Simulation summary

According to r2SCAN+D3(BJ), W2Mo2S5Se3 (Cm) has an average volume per atom of 18.9 A^3/atom.
At the DFT-PBEsol level, the (11-20) facet of trigonal ordered Al0.5Ga0.5N (P3m1) (4.7 Å film) shows an EA of 3.90 eV.
According to DFT-PBE, a Ga-for-Mg substitution in chalcopyrite MgSnAs2 (25% Ga) has a lattice parameter a of 6.139 Å, a c-axis length of 12.12 Å, an average of the 4 shortest interatomic distances from the doping site of 2.527 Å and a relative change in volume per atom of -0.097 %.
According to PBE+D3(BJ), the (001) facet of tetragonal Na2CdSnS4 (I-42m) (16.4 Å film) has an EA of 5.56 eV.
According to RPBE+D3, a (001)-oriented film of InI (about 12 Å thick, with Tl for the outermost In) has a calculated energy gap of 1.58 eV.
At the DFT-PBEsol level, YScInN3 (I4mm) (remark: doubtful) shows an effective mass of electrons of 0.28 mₑ.
According to DFT-PBEsol, the (100) facet of orthorhombic Hf2CSi (Pmn2_1) (8.0 Å film) has a DOS near EF (about ±0.2 eV) of 0.530 states/eV per atom.
At the DFT-PBE level, the (11-20) facet of trigonal In2GaAs3 (P3m1) (6.4 Å film) shows a γ_surf of 0.48 J m-2.
According to DFT-HSE06, monoclinic Al4In2As5P (Cm) (remark: doubtful: it includes the strain energy of another functional's geometry) has an alloy formation enthalpy from the Cm parent compounds In6As5P and Al6As5P of 4.895 meV per atom.
At the DFT-PBE level, rock-salt ZnO (Fm-3m) (remark: doubtful: it includes the strain energy of another functional's geometry) shows an enthalpy of formation of -1.26 eV/atom. Experimentally, ZnO (zincite, P63mc) has a formation enthalpy of -348.3 kJ/mol (298 K).
At the PW91 level, the (100) facet of tetragonal YNi2Si2 (I4/mmm) (6.0 Å film) (remark: doubtful: it includes the strain energy of another functional's geometry) shows a γ_surf of 1.77 J m-2.
At the DFT (LDA) level, CuSnO2 (P4mm) (remark: doubtful: it relaxed to a cell whose proportions differ from the given one's by over 8%) shows an enthalpy of formation of -1.02 eV/atom.
At the vdW-DF-cx level, a two-dimensional structure of 2H-WTe2 (2 layers) shows an ionization potential of 4.82 eV.
According to HSE06@PBE, the (100) facet of orthorhombic ordered GaP0.4As0.6 (Imm2) (5.9 Å film) has an EA of 4.64 eV.
At the WC level, monoclinic Sc4In2GaAlN8 (Cm) (remark: doubtful) shows a hole effective mass mh* harmonically averaged over directions of 0.575 mₑ.
At the DFT-r2SCAN level, the (010) surface of TiTa2NbO8 (Imm2) (3.4 Å film) shows a DOS near EF (about ±0.2 eV) of 0.364 states/eV per atom and an electron spin polarization in an energy window around EF of 60.77 %.
According to DFT-PBE, Ni3Sn4 (C2/m) has a lattice parameter a of 12.31 Å, a b lattice parameter of 4.099 Å, a c-axis length of 5.272 Å, a crystal density of 8.415 g/cm^3, an average nearest-neighbor distance ⟨dNN⟩ of 2.612 Å and an angle β between the conventional lattice vectors a and c of 105.1 degrees. In the lab, Ni3Sn4 (C2/m) shows a = 12.214, b = 4.06, c = 5.219 Å (diffraction, on the paper's own axes) and a density of 8.65 g/cm³ (298 K).
According to optB88-vdW, anatase TiO2 has a calculated energy gap of 2.02 eV. In experiments on it, the band gap is 3.2 eV (anatase, bulk).
According to HSE03, the (100) facet of rutile VO2 (P4_2/mnm) (13.7 Å film) (remark: doubtful: this k-mesh is coarse for a metal) has a vacuum work function of 6.17 eV. Measurements on VO2 (P21/c) find a work function of 4.81 eV.
According to PBE+rVV10L, Sc2PBr2Cl (Pmmm) has a DOS near EF (about ±0.4 eV) of 0.326 states/eV per atom.
At the DFT-PBEsol level, a two-dimensional structure of rhombohedral HfSSe (R3m) (2 layers) (remark: doubtful) shows an EA of 5.99 eV.
At the PBE+D3(BJ) level, the (10-10) facet of trigonal AuCuSb2 (P-3m1) (14.9 Å film) (remark: doubtful: it includes the strain energy of another functional's geometry) shows a γ_surf of 0.84 J m-2.
At the DFT-PBE level, rhombohedral CdSnTe3 (R3m) shows a DOS near EF (about ±0.4 eV) of 0.628 states/eV per atom.
According to DFT-PBE, a sheet of HfVSe4 (P2/m) (1 layer) (remark: doubtful: it includes the strain energy of another functional's geometry) has an enthalpy of formation of -0.96 eV/atom.
According to DFT-PBE, the (001) facet of cubic Mg3Ru2 (P4_132) (5.2 Å film) (remark: doubtful: it includes the strain energy of another functional's geometry) has a γ_surf of 1.56 J m-2.
At the PBEsol+U level, the (100) facet of orthorhombic TiVO4 (Pmn2_1) (7.4 Å film) shows a maximum spin magnetic moment on a single atom of 1.532 μ_B.
According to PW91, monoclinic Li4ScNbN4 (P2/m) (remark: doubtful: it includes the strain energy of another functional's geometry) has an enthalpy of formation of -1.03 eV/atom.
At the DFT-PBEsol level, the (110) facet of cubic RuRhGa2 (Fm-3m) (6.3 Å film) shows a DOS near EF (about ±0.2 eV) of 0.707 states/eV per atom.
At the DFT-HSE06 level, monoclinic Mg3ZnCdO5 (P2/m) (remark: doubtful: it includes the strain energy of another functional's geometry) shows an alloy formation enthalpy from the R-3m parent compounds Mg3Zn2O5 and Mg3Cd2O5 of 25.89 meV per atom.
At the SevenNet-l3i5+D3(BJ) (machine-learned potential) level, monoclinic Hf2Sn6PS15 (C2/m) (middle pair) shows an energy change ΔE on forming the pair from isolated defects of 0.016 eV.
At the DFT-PBE level, the (010) surface of HfWO4 (Cmmm) (3.5 Å film) (remark: doubtful: it includes the strain energy of another functional's geometry) shows a γ_surf of 1.16 J m-2.
According to AM05, a neutral Al-on-Ga antisite defect in cubic ordered Nb3Al0.5Ga0.5 (Pm-3) (32-atom cell) has a DOS near EF (about ±0.4 eV) of 1.266 states/eV per atom.